DFT results

Calculations on CIN in R3m (at 4 GPa) with HSE06+D3 yield a theoretical band gap of 5.15 eV.
Experiment gives unstrained ScCuO2 (3-layer polytype, R-3m) an optical gap of 3.88 eV (powder, UV-vis absorption spectra). With HSE06, we obtain for delafossite ScCuO2 in R-3m (+4.5% biaxial strain in the (0001) plane) a theoretical band gap of 3.61 eV.
With evGW0@r2SCAN, we obtain for ordered AgCNTe$_{0.75}$S$_{0.25}$ in Pm (+1.5% biaxial strain in the (001) plane) a theoretical band gap of 3.05 eV.
With vdW-DF3-opt1, we obtain for PtZrSe$_2$Te$_2$ in P$\bar{3}$m1 a theoretical band gap of 0.00 eV.
Measurements on GaCuTe2 (I-42d) find a band gap of 1.2 eV (chalcopyrite, 300 K). Calculations on chalcopyrite GaCuTe$_2$ with mBJ yield a theoretical band gap of 1.12 eV.
Calculations on ordered Ba$_{0.5}$Sr$_{0.5}$IrRh$_2$In$_4$ in P2/m with HSE06 yield a theoretical band gap of 0.00 eV.
With HLE17, we obtain for PtPu in R$\bar{3}$m (remark: not the ground state) a theoretical band gap of 0.00 eV.
Calculations on W2MoS2Se2Te2 in P3m1 with rev-vdW-DF2 yield a theoretical band gap of 0.00 eV.
With r2SCAN0, we obtain for K3ScF6 in I4/m a theoretical band gap of 9.78 eV.
Calculations on GaPbAg$_2$La$_4$ in R$\bar{3}$m (+1.2% uniaxial strain along [11-20]) with r2SCAN yield a theoretical band gap of 0.00 eV.
Calculations on In$_2$PtGeO$_6$ in R3 (+3.6% uniaxial strain along [0001]) with WC yield a theoretical band gap of 0.00 eV.
Calculations on AuNiPd$_6$ in P4/mmm (spins alternating (110) planes) with r2SCAN yield a theoretical band gap of 0.00 eV.
Calculations on Sc3Cu4 in I4/mmm (+1.6% biaxial strain in the (001) plane) with HSE06 yield a theoretical band gap of 0.00 eV.
Calculations on ordered ScIn$_{0.8}$Ga$_{0.2}$ in P4/mmm with OFR2 yield a theoretical band gap of 0.00 eV.
With HSE06+D3, we obtain for GeCl4 in I-42m (at 6 GPa) a theoretical band gap of 5.37 eV.
Calculations on Ir$_3$Cr in Pm$\bar{3}$m (+1.5% uniaxial strain along [111]) with LDA yield a theoretical band gap of 0.00 eV.
Calculations on ordered Zr$_3$Hg$_{0.5}$Zn$_{0.5}$ in Pm$\bar{3}$ with PBEsol yield a theoretical band gap of 0.00 eV.
With HSE06, we obtain for ordered HgS$_{0.25}$Te$_{0.75}$ in R3m a theoretical band gap of 0.00 eV.
With r2SCAN+D3(BJ), we obtain for SnMgH$_6$ in P312 a theoretical band gap of 1.31 eV.
Calculations on Ga$_7$As$_6$Sb in R3m (on the lattice of Ga7P6Sb) with HSE06 yield a theoretical band gap of 1.02 eV.
Calculations on sinoite (Si$_2$N$_2$O) (+2.4% shear strain between [100] and [001]) with r2SCAN yield a theoretical band gap of 5.62 eV.
With rev-vdW-DF2, we obtain for In$_4$N$_2$PSb in Cm a theoretical band gap of 0.00 eV.
Calculations on Ti2RhNiAg2Al2 in P-4m2 with r2SCAN yield a theoretical band gap of 0.00 eV.
Calculations on AgRh$_8$ in I4/mmm (on the lattice of Pt8Ag) with HSE06 yield a theoretical band gap of 0.00 eV.